Calculated properties

With HSE06+D3, we obtain for Sc6S2Se2Te5 (C2/m) an a-axis lattice constant of 20.57 Å, a b of 3.966 Å, a lattice constant c of 10.43 Å, a theoretical density of 4.553 g/cc, an avg. NN distance rNN of 2.684 Å and an angle between the a and c axes of the conventional cell of 104.3 °.
With r2SCAN, we obtain for MoNi5Al4 (P4/mmm) ((001) in-plane biaxial strain of +1.5%) an a-axis lattice constant of 2.826 Å, a lattice constant c of 15.07 Å, a theoretical density of 6.859 g/cc, an avg. NN distance rNN of 2.482 Å, a shortest Ni–X distance (X in the first shell) of 2.455 Å and a d_max from Ni to its first coordination shell of 2.911 Å.
Calculations on TaW2Mo8 (C2/m) with r2SCAN yield an a-axis lattice constant of 13.04 Å, a b of 4.478 Å, a lattice constant c of 6.900 Å, a theoretical density of 12.52 g/cc, an avg. NN distance rNN of 2.721 Å and an angle between the a and c axes of the conventional cell of 120.0 °.
With r2SCAN+D3(BJ), we obtain for Ta4Te7S (Pm) ((001) in-plane biaxial strain of +3%) an a-axis lattice constant of 6.489 Å, a b of 3.748 Å, a lattice constant c of 13.50 Å, a theoretical density of 8.459 g/cc, an avg. NN distance rNN of 2.718 Å and a shortest Ta–X distance (X in the first shell) of 2.455 Å.
Calculations on HfTiSe2Te2 (P3m1) (at 1.5 gigapascals) with r2SCAN+rVV10 yield an a-axis lattice constant of 3.736 Å, a lattice constant c of 12.61 Å, a theoretical density of 6.966 g/cc, an avg. NN distance rNN of 2.669 Å and an avg. NN distance at the Hf site (6 neighbors) of 2.746 Å.
Calculations on Ti3Co2Al3 (P-62m) with r2SCAN yield an a-axis lattice constant of 6.743 Å, a lattice constant c of 2.940 Å, a theoretical density of 4.912 g/cc and an avg. NN distance rNN of 2.553 Å.
With HSE06, we obtain for ZnAlNO (Pmc21) an a-axis lattice constant of 3.149 Å, a b of 5.535 Å, a lattice constant c of 5.089 Å, a theoretical density of 4.583 g/cc and an avg. NN distance rNN of 1.866 Å.
With r2SCAN, we obtain for InB3P3As (Cm) ((001) in-plane biaxial strain of +0.5%) an a-axis lattice constant of 13.06 Å, a b of 3.459 Å, a lattice constant c of 6.126 Å, a theoretical density of 4.218 g/cc, an avg. NN distance rNN of 2.076 Å and a shortest In–X distance (X in the first shell) of 2.375 Å.
Calculations on Hf3Zr2CrN6 (P2/m) (uniaxial strain ε = +1% along [100]) with PBEsol yield an a-axis lattice constant of 5.489 Å, a b of 3.153 Å, a lattice constant c of 7.684 Å, a theoretical density of 10.67 g/cc, an avg. NN distance rNN of 2.191 Å and a shortest N–X distance (X in the first shell) of 2.141 Å.
Calculations on In3GaAs4 (I4/mmm) with r2SCAN yield an a-axis lattice constant of 5.617 Å, a lattice constant c of 11.20 Å, a theoretical density of 6.712 g/cc, an avg. NN distance rNN of 2.744 Å, a shortest Ga–X distance (X in the first shell) of 2.649 Å and a d_max from Ga to its first coordination shell of 2.808 Å.
Calculations on Ga2S2Te (R-3m) ((0001) in-plane biaxial strain of -2%) with r2SCAN+D3(BJ) yield an a-axis lattice constant of 3.570 Å, a lattice constant c of 28.34 Å, a theoretical density of 5.273 g/cc, an avg. NN distance rNN of 2.461 Å, a shortest Ga–X distance (X in the first shell) of 2.342 Å and a d_max from Ga to its first coordination shell of 2.342 Å.
Calculations on Cs3AuGe4 (Pmmn) ((001) in-plane biaxial strain of +1.2%) with r2SCAN yield an a-axis lattice constant of 7.348 Å, a b of 13.31 Å, a lattice constant c of 6.140 Å, a theoretical density of 4.903 g/cc, an avg. NN distance rNN of 2.981 Å and a shortest Ge–X distance (X in the first shell) of 2.548 Å. As measured, Cs3AuGe4 (Pmmn) has a = 7.179, b = 12.993, c = 6.122 Å (diffraction, on the paper's own axes).
With r2SCAN, we obtain for Cd5ZnSSe5 (P3m1) an a-axis lattice constant of 4.244 Å, a lattice constant c of 21.01 Å, a theoretical density of 5.341 g/cc and an avg. NN distance rNN of 2.587 Å.
Calculations on C20H8N2S4 (P21) (at 4.5 gigapascals) with rVV10 yield an a-axis lattice constant of 12.48 Å, a b of 3.611 Å, a lattice constant c of 15.12 Å, a theoretical density of 1.976 g/cc, an avg. NN distance rNN of 1.280 Å and a shortest S–X distance (X in the first shell) of 1.733 Å. Experimentally, C20H8N2S4 (P21) has a = 12.581 Å (single crystal, 298 K, single-crystal X-ray diffraction, on the paper's own axes).
With HSE06+D3, we obtain for InSiS3 (P-31m) an a-axis lattice constant of 6.189 Å, a lattice constant c of 6.712 Å, a theoretical density of 3.566 g/cc, an avg. NN distance rNN of 2.235 Å, a shortest Si–X distance (X in the first shell) of 2.129 Å and a d_max from Si to its first coordination shell of 2.244 Å.
Calculations on Ge2Sn2TeSSe2 (Cm) (at 2 gigapascals) with r2SCAN+rVV10 yield an a-axis lattice constant of 14.09 Å, a b of 4.040 Å, a lattice constant c of 8.631 Å, a theoretical density of 5.938 g/cc, an avg. NN distance rNN of 2.594 Å and a shortest Sn–X distance (X in the first shell) of 2.593 Å.